Calculated properties

DFT-r2SCAN run on ordered Hf0.75Ti0.25As (P3m1), (11-20) slab, 9.3-Å-thick slab finished: electronic density of states near the Fermi level (within about 0.2 eV) = 0.546 states/eV per atom
SG4 run on La4PdAg3 (P4/mmm), Li substitutional on Ag (14-fold site), 1 out of 12 finished: electronic density of states near the Fermi level (within about 0.4 eV) = 1.038 states/eV per atom
DFT-HSE06 run on Rb2K2RhO4 (C2/m), Pt substitutional on Rh, 1 out of 4 (remark: doubtful) finished: calculated max. energy gap near EF = 1.208 eV
rVV10 run on La2Pd4Ge3As (P4mm), neutral La-site vacancy (next to 8 Ge and 8 Pd), 30-atom supercell finished: electronic density of states near the Fermi level (within about 0.4 eV) = 0.560 states/eV per atom
DFT-r2SCAN run on Ir2AuZn4 (Cmmm), Cd substitutional on Zn (11-fold site), 1 out of 16 finished: length of lattice vector a = 5.939 Å, b = 8.653 Å, unit-cell parameter c = 4.239 Å, average distance from the dopant site to its 11 nearest neighbors = 2.837 Å, per-atom volume change ΔV/V0 = 1.452 %
DFT-HSE06 run on Au4Cu2Li2Zn (C2/m) finished: electronic density of states near the Fermi level (within about 0.4 eV) = 0.226 states/eV per atom, mixing energy relative to Au4Cu2Zn3 and Au4Cu2Li3 in the C2/m structure = -10.23 meV per atom
BEEF-vdW run on BaLa3Ag4 (P4/mmm), neutral Ag-site vacancy, vs. pure elements, 32 atoms/cell (remark: doubtful: it includes the strain energy of another functional's geometry) finished: E_form = 1.17 eV
DFT (LDA) run on MgLu2TiO6 (P2_1/c), Bi substitutional on Ti, 1 out of 4 (remark: doubtful: it includes the strain energy of another functional's geometry) finished: ΔE_sub = 8.50 eV
rev-vdW-DF2 run on Sc2Ni4GaGe3 (P-4m2), Cd substitutional on Ga, 1 out of 4 (remark: doubtful: it includes the strain energy of another functional's geometry) finished: ΔE_sub = 1.37 eV
DFT-r2SCAN run on Sc3InAl2N6 (Cm) finished: average volume per atom = 13.3 Å³/atom
r2SCAN+D3(BJ) run on ordered In0.5Ga0.5S0.75Se0.25 (R3m) finished: calculated max. energy gap near EF = 1.265 eV, calculated energy gap between occupied and unoccupied states = 1.265 eV
DFT-r2SCAN run on Cu4ZnHgSn2Se6Te2 (Cm) finished: density = 6.110 g/cm³, ⟨dNN⟩ = 2.478 Å, length of lattice vector a = 11.69 Å, b = 8.292 Å, unit-cell parameter c = 8.340 Å, β (conventional cell) = 90.33 deg
r2SCAN+rVV10 run on PdNiGe (P4/nmm), Mo substitutional on Pd, with 12.5% molybdenum finished: electronic density of states near the Fermi level (within about 0.4 eV) = 0.373 states/eV per atom
optB88-vdW run on Mo3Co2PtAl2 (Pm), neutral Al-on-Pt antisite, 32-atom cell, from the pure elements (remark: doubtful: it includes the strain energy of another functional's geometry) finished: E_form = 0.94 eV
SevenNet-0 (machine-learned potential) run on CsLaTe2 (R3m) finished: c44 = 5.83 GPa, isotropic Poisson ratio (VRH) = 0.330, longitudinal wave velocity of the polycrystalline aggregate = 2.402 km s⁻¹, vt (polycrystal) = 1.210 km s⁻¹, Debye temperature ΘD from the average sound velocity = 113.9 K
DFT-r2SCAN run on CaSn2S3 (I4/mmm), (110) slab, 11.4-Å-thick slab finished: VBM depth below vacuum = 4.49 eV
DFT-PBEsol run on Hf6CoGa2 (P-62m), Mo substitutional on Hf (13-fold site), with 8.33% molybdenum finished: electronic density of states near the Fermi level (within about 0.4 eV) = 0.877 states/eV per atom
r2SCANh run on BaSrCu (P1), Zn substitutional on Cu (site 2 of 2), 1 out of 12 (remark: doubtful) finished: calculated max. energy gap near EF = 0.431 eV, calculated energy gap between occupied and unoccupied states = 0.431 eV, net spin magnetic moment per cell = 3 μB
HSE12s run on Ir4Cd3Si (Fmmm) finished: average volume per atom = 15.4 Å³/atom
r2SCAN+D4 run on MgCd2Cl6 (C2/m), sheet, 3 layers finished: calculated lowest direct band-gap energy E_dir = 4.589 eV
vdW-DF-cx run on In3Ag5 (Amm2) (remark: doubtful: it includes the strain energy of another functional's geometry) finished: mixing enthalpy (reference states: Ag and In, both in space group P63/mmc) = -34.94 meV per atom
AM05 run on La4Ni3Sb8 (Fmm2), neutral Sb-site vacancy (site 2 of 3), vs. pure elements, 30 atoms/cell (remark: doubtful: it includes the strain energy of another functional's geometry) finished: E_form = 1.44 eV
DFT-PBEsol run on Zr2O, thin film exposing the (010) face, ca. 8 Å thick finished: calculated energy gap = 0.00 eV
DFT (LDA) run on MnS2 (manganese disulfide) (P6_3mc), nanosheet, 1L finished: electron work function = 5.97 eV
rev-vdW-DF2 run on ordered Mg0.8Zn0.2Rh (P4/mmm), (110) slab, 4.3-Å-thick slab (remark: doubtful: it includes the strain energy of another functional's geometry) finished: E_surf = 1.59 J m⁻²
SOGGA run on YPt2Sn (P6_3/mmc), (10-10) slab, 11.7-Å-thick slab finished: calculated energy gap = 0.00 eV
MS-B86bl run on ZnMnAsO (P4/nmm), neutral interstitial O, vs. pure elements, 32 atoms/cell (remark: doubtful: it includes the strain energy of another functional's geometry) finished: E_form = -0.11 eV
DFT-r2SCAN run on ZrTi2Fe3 (P4/mmm), (110) slab, 8.4-Å-thick slab (remark: doubtful) finished: electron work function = 4.35 eV
DFT-HSE06 run on Cd2HgO3 (R-3m), (11-20) slab, 6.8-Å-thick slab finished: calculated lowest direct band-gap energy E_dir = 1.880 eV
DFT-HSE06 run on chalcopyrite CuBS2, C substitutional on B, 1 out of 10 finished: calculated max. energy gap near EF = 1.421 eV, calculated energy gap between occupied and unoccupied states = 0.812 eV, net spin magnetic moment per cell = 1 μB, maximum spin magnetic moment on a single atom = 0.164 μB [experimental value: undoped CuBS2 (I-42d): band gap 3.61 eV (powder, UV-Vis diffuse reflectance)]
PBEsol+DMFT run on Ni3In2Se2 (R-3m), Al substitutional on Ni, 1 out of 12 finished: largest long-lived d-shell local moment in the paramagnetic state = 0.085 μB, highest instantaneous on-site magnetic moment of the d electrons = 0.984 μB
DFT (LDA) run on Ir2PtCuAl8 (P422) finished: electronic density of states near the Fermi level (within about 0.4 eV) = 0.423 states/eV per atom